| formula | symmetry | system | method | remark | result | observed |
|---|---|---|---|---|---|---|
| monoclinic TlSbF4 | C2, No. 5 | (001)-plane biaxial strain: +2% | HISS | - | average volume per atom 21.8 Å^3/atom | unstrained TlSbF4 (P21/c): volume = 18.04 Å³/atom (diffraction) |
| ScNi2In | Fm-3m | - | SevenNet-0 (machine-learned potential) | - | average volume per atom 15.5 Å^3/atom | - |
| rhombohedral Zr2GaC | R3m, No. 160 | - | r2SCAN meta-GGA | - | density of states within about 0.2 eV of the Fermi energy 0.305 states/eV per atom; average vF 5.383 10⁵ m/s; polarization-averaged intraband plasma energy 3.937 eV; Drude ħω_p (ab-plane component) 4.649 eV; ħω_p,c 1.808 eV; direction-averaged resistivity scaling figure of merit (ρ0λ) 19.38 10⁻¹⁶ Ω m² | - |
| monoclinic PbGe2Br6 | C2/m, No. 12 | - | rVV10 | - | isotropic shear modulus μ (Hill approximation) 8.04 GPa; Young's modulus E in the Hill approximation 21.22 GPa; VRH Poisson's ratio 0.320 | - |
| rhombohedral CsSbTe2 | R3m, No. 160 | - | GGA-PBEsol | without LO-TO splitting | highest optical phonon frequency at Γ 151 1/cm | - |
| alpha-Ti2O3 | - | - | GGA-PBEsol | doubtful | bulk resistivity at room temperature 124.3 μΩ cm | - |
| tetragonal GaPSe4 | P-42c, No. 112 | under 1 GPa | HSE06+D3 | - | theoretical lowest direct band-gap energy E_dir 2.511 eV | - |
| tetragonal Cu2ScAlSe4 | I-42m, No. 121 | - | PET-OMat-S (machine-learned potential) | - | elastic stiffness coefficient c44 22.03 GPa; VRH Poisson's ratio 0.373 | - |
| rhombohedral GaAl3N4 | R-3m, No. 166 | +0.75% [1-100] uniaxial strain | GGA-PBEsol | - | lowest optical phonon frequency at Γ (imaginary shown as negative) 145.2 1/cm; lattice thermal conductivity at 300 K, averaged over x, y and z 17.86 W/(m·K); lattice thermal conductivity perpendicular to the c axis at 300 K 21.43 W/(m·K); lattice contribution to the c-axis thermal conductivity at 300 K 10.73 W/(m·K); mean phonon thermal conductivity κph at 300 K, excluding phonon-isotope scattering 17.96 W/(m·K) | - |
| cubic Cu6InSn | Fm-3m, No. 225 | - | rev-vdW-DF2 | - | density of states within about 0.2 eV of the Fermi energy 0.284 states/eV per atom | - |
| anatase TiO2 | I41/amd, No. 141 | +1.5% [100]/[001] shear strain | HSE06 hybrid DFT | - | theoretical E_gap 3.64 eV | unstrained TiO2 (anatase, I41/amd): band gap = 3.2 eV |
| tetragonal ScSbSe | I4/mmm, No. 139 | - | GGA-PBEsol | - | elastic stiffness coefficient c44 26.43 GPa; VRH Poisson's ratio 0.292; longitudinal acoustic velocity (polycrystalline average) 4.563 km/s; polycrystalline transverse sound velocity 2.471 km/s; elastic Debye temperature θD 291.3 K | - |